Within DFT-r2SCAN, Sr3CuFe2O8 (P4/mmm) is found to have a density of 5.47 g/cm³, an energy relative to competing phases of 77 meV/atom, a cohesion energy of 5.07 eV/atom and a density of states at the Fermi energy of 0.17 per eV per atom.
Be5Os (F-43m) was studied in DFT-r2SCAN, where its magnetic moment equals 0.0 Bohr magnetons per atom.
Within DFT-r2SCAN, OsKO4 (I-4) (remark: the magnetic order is undecided) is found to have a largest atomic magnetic moment of 0.33 μB, a Js of 0.12 T and an energy gain of the FM state over the most stable alternative spin configuration of 2 meV per magnetic atom.
silicon chloride trifluoride (SiClF3) (R3m) was studied in r2SCAN+D4, where its calculated band-gap energy equals 7.2 eV.
SnNaAs (P6_3mc) was studied in DFT-PBE, where its calculated band-gap energy equals 0.2 eV. In the lab, it shows a band gap of 0.65 eV (powder, diffuse reflectance).
FeCrO5H (C2/c) was studied in r2SCAN+U, where its E_f equals -1.5 eV/atom.
Within DFT-HSE06, CrVO4-type indium orthophosphate is found to have a magnetic moment of 0.0 Bohr magnetons per atom.
Ge5Sb4I10 (P-3m1) was studied in r2SCAN+rVV10, where its volume equals 35 Å^3/atom.
In2AsP (P-4m2) was studied in DFT-r2SCAN, where its calculated band-gap energy equals 0.5 eV.
Within DFT-HSE06, Al2Sr3P4 (C2/c) is found to have a calculated band-gap energy of 1.9 eV.
Within r2SCAN+U, FeHF4 (Cc) is found to have a density of 3.38 g/cm³.
Within DFT-r2SCAN, Al2RbCsF8 (P4/mmm) is found to have a magnetic moment of 0.0 Bohr magnetons per atom.
Within DFT-r2SCAN, Cd2Rh2Eu (I4/mmm) is found to have an E_f of -0.3 eV/atom.
Within DFT-PBE, InDy2Ge2 (P4/mbm) is found to have a density of 8.45 g/cm³, an energy relative to competing phases of 8 meV/atom and a density of states at the Fermi energy of 0.47 per eV per atom.
Within DFT-HSE06, PdICl (P-1) is found to have a calculated band-gap energy of 1.6 eV.
orthorhombic caustic soda was studied in DFT-HSE06, where its calculated Eg^dir equals 4.97 eV.